Simulation summary

Crystal  Symmetry  Case  Method  Remark  Cell volume per atom [Å³ per atom]  experimental value
spinel Ni2GeO4  -  pressure: 12 GPa  PET-OMat-S (machine-learned potential)  -  9.7  -
triclinic K2Ag2Cd2Se3S  P1  -  DFT-r2SCAN  -  28.5  -
tetragonal ZrMo2B2  I4/mmm  -  DFT-r2SCAN  -  12.9  -
tetragonal W8Hg  I4/mmm  uniaxially strained by +3.6% along [001]  GFN1-xTB (tight binding)  -  17.3  -
rhombohedral PbBi2TiO6  R3  -  HSEsol  -  14.7  -
orthorhombic HfCu3Se2S2  Cmm2  -  AM05  -  21.6  -
rhombohedral Ba2AgP  R3m  -  DFT-r2SCAN  -  38.6  -
PbCd2Te3  Cc  -  DFT-PBEsol  doubtful  36.8  -
AgGaP2Se5S  P1  -  HSE06+D3(BJ)  -  22.0  -
rhombohedral ordered CdS0.25Te0.75  R3m  -  DFT-PBEsol  -  31.6  -
rhombohedral SiP  R-3m  -  BEEF-vdW  -  21.7  SiP (Cmc21): volume = 20.64 Å³/atom (293 K, diffraction)
monoclinic ordered Pt3Si0.5Ge1.5  C2/m  uniaxially strained by +1.6% along [100]  PET-OMAD-S (machine-learned potential)  -  15.6  -